Crystal	Symmetry	Case	Method	Remark	Result	experiment
MnAg$_{7}$As$_{4}$	P$\bar{4}$2m	at 1 GPa	DFT-PBE	-	magnetic moment 0.25 μB/atom	-
SbNb$_{2}$BiO$_{10}$	Pm	-	revTPSS	doubtful: it includes the strain energy of another functional's geometry	formation energy -1.65 eV/atom	-
Sn$_{2}$Ag$_{3}$Au$_{3}$	Pmm2	+1.6% uniaxial strain along [010], other dimensions held	DFT-PBEsol	doubtful	density of states within about 0.2 eV of the Fermi level 0.306 states/eV per atom	-
SnBaO$_{2}$	P4mm	-	DFT (LDA)	without LO-TO splitting	highest zone-center phonon 344 cm-1	-
GaNaK$_{2}$As$_{2}$	Ibam	-	DFT-PBEsol	-	longest distance from Na to its first shell of neighbours 3.448 Å	-
ordered GaP$_{0.2}$As$_{0.8}$	I$\bar{4}$	+1.5% biaxial strain in the (001) plane, other dimensions held	PBE+D3(BJ)	-	theoretical band gap 0.20 eV	GaP0.2As0.8 (alloy, F-43m): band gap 1.67 eV (polycrystal, 1e+17 carriers per cm³, 300 K, direct, electroreflectance)
InAu	P4/mmm	-	rSCAN	-	density of states within about 0.2 eV of the Fermi level 0.249 states/eV per atom; mean Fermi velocity 13.84 10⁵ m/s	-
AlMn$_{2}$ScAs	I4mm	spins alternating (001) planes	DFT-PBEsol	-	volume 15.3 Å³/atom	-
SnSi3O8	C2/m	-1% biaxial strain in the (010) plane	DFT-PBEsol	-	lowest optical phonon at the zone centre (negative if imaginary) 170.6 cm⁻¹; mean electronic relative permittivity 3.741; long-wavelength refractive index (mean over directions) 1.934	-
GaCuS$_{2}$	R3m	-	DFT-PBE	-	volume 19.7 Å³/atom	GaCuS2 (I-42d): volume 18.75 Å³/atom (diffraction)
TaTiN	P4/nmm	-	DFT-r2SCAN	-	density of states within about 0.2 eV of the Fermi level 0.788 states/eV per atom	-
BaK$_{2}$GeO$_{4}$	I$\bar{4}$	-	WC	-	volume 20.1 Å³/atom	-
TiKOSe	Pmm2	-	DFT (LDA)	-	volume 22.3 Å³/atom	-
SrSnO3	P4/mbm	-1.5% biaxial strain in the (001) plane	MACE-MPA-0+D3(BJ) (machine-learned potential)	-	volume 13.2 Å³/atom	unstrained SrSnO3 (Pnma): volume 13.07 Å³/atom (diffraction)
ordered MgSn$_{0.5}$Si$_{0.5}$N$_{2}$	I$\bar{4}$	-	MACE-MPA-0+D3(BJ) (machine-learned potential)	-	volume 12.3 Å³/atom	-
Al$_{2}$YLaO$_{6}$	P4/mmm	at 4.5 GPa	MACE-MPA-0+D3(BJ) (machine-learned potential)	-	volume 10.2 Å³/atom	-
MgCdTe2	P-4m2	-	PET-OMat-S (machine-learned potential)	-	volume 35.4 Å³/atom	-
SbBa$_{3}$	Fm$\bar{3}$m	-	DFT-PBE	-	lowest optical phonon at the zone centre (negative if imaginary) 36.45 cm⁻¹	-
Ru$_{2}$GdBGe	Cmcm	-	PBE+U	-	largest spin moment on one atom 6.910 μB	-
Sn$_{3}$P$_{4}$	P6$_{3}$/m	-	DFT-PBE	-	volume 30.2 Å³/atom	-
Ca2HfSnO6	Fm-3m	-	HSE06@PBE	-	theoretical band gap 5.44 eV	-
BaSn5	P6/mmm	-	DFT-PBEsol	without LO-TO splitting	highest zone-center phonon 130 cm-1	-
Y4Sb2Se3	P-43m	-	DFT-r2SCAN	-	volume 36.4 Å³/atom	-
PbCsCl$_{3}$	R3m	+1% biaxial strain in the (0001) plane	SevenNet-l3i5 (machine-learned potential)	doubtful; without LO-TO splitting	highest zone-center phonon 110 cm-1	-